DFT results

crystal & space group & case & theory & V/N [Å^3/atom] & experimental value \\
\hline
LaSI & Cmcm, No. 63 & - & DFT-PBE & 46.5 & - \\
SnNiLi & P6_3/mmc, No. 194 & - & DFT-r2SCAN & 15.2 & - \\
TaAlSr2O6 & R-3, No. 148 & - & DFT-PBE & 12.1 & - \\
Mo2VN3 & P-6m2, No. 187 & - & DFT-r2SCAN & 9.5 & - \\
Ni3CoSc2Si4 & P-4m2, No. 115 & - & DFT-r2SCAN & 13.7 & - \\
Au5CsTe3 & P2_1/m, No. 11 & - & r2SCAN+rVV10 & 31.1 & - \\
U5Co2O12 & P-1, No. 2 & - & r2SCAN+U & 13.7 & - \\
BeAl2C2 & P-3m1 & - & DFT-r2SCAN & 9.9 & - \\
MnAsO4 & P-1, No. 2 & - & r2SCAN+U & 13.8 & MnAsO4 (P21/c): volume 11.89 Å³/atom (293 K, diffraction) \\
β-LiAsSe2 & - & - & r2SCAN+D4 & 22.1 & volume 21.74 Å³/atom (100 K, diffraction) \\
P3O2F11 & P1, No. 1 & NM calculation & r2SCAN+D4 & 14.8 & - \\
MnCs2Se4 & I-42d, No. 122 & - & DFT-r2SCAN & 36.2 & - \\
hieratite (K2SiF6) & - & - & PBE0 & 15.3 & volume 14.95 Å³/atom (298 K, diffraction) \\
NiLi5N3 & Cm, No. 8 & - & DFT-r2SCAN & 9.5 & - \\
Cs2K3Cu7P4 & P3m1 & - & DFT-r2SCAN & 25.3 & - \\
Au3Mn4Ti2 & P4/nmm, No. 129 & - & DFT-r2SCAN & 16.0 & - \\
TaMo2B2 & Pmmn & no spin & DFT-PBE & 11.9 & - \\
VIBr2 & P-1, No. 2 & - & r2SCAN+U+rVV10 & 31.2 & - \\
Ir4Rh3V & P4/mmm, No. 123 & - & DFT-r2SCAN & 13.8 & - \\
Mg2Cr5S7 & P1 & - & DFT-r2SCAN & 16.9 & - \\
C14 Laves phase Co2Nb & - & - & DFT-r2SCAN & 13.1 & Co2Nb (Fd-3m): volume 12.95 Å³/atom (diffraction) \\
Al4Cu2Te7 & C2, No. 5 & - & r2SCAN+rVV10 & 28.7 & - \\
MnBr2 & C2/m, No. 12 & - & r2SCAN+U & 27.7 & - \\
CdCa2TeO6 & P2_1/c, No. 14 & - & DFT-r2SCAN & 12.8 & - \\
YKFr2Cl6 & I4/m, No. 87 & - & r2SCAN+rVV10 & 34.2 & - \\
Mg2ThSe4 & Cccm & - & r2SCAN+rVV10 & 25.0 & - \\
RhBaO3 & Imma, No. 74 & NM calculation & DFT-r2SCAN & 12.9 & RhBaO3 (P63/mmc): volume 13.78 Å³/atom (diffraction) \\
PdRbCsI6 & F-43m, No. 216 & - & HSEsol & 39.3 & - \\
TlBiO2 & P21/m & - & r2SCAN+rVV10 & 20.6 & - \\
PtRhGe & P-62m, No. 189 & - & DFT-r2SCAN & 14.8 & - \\
Lu3O2NSe & R3m, No. 160 & - & DFT-r2SCAN & 15.5 & - \\
SiOTe & R-3, No. 148 & - & DFT-PBE & 30.0 & - \\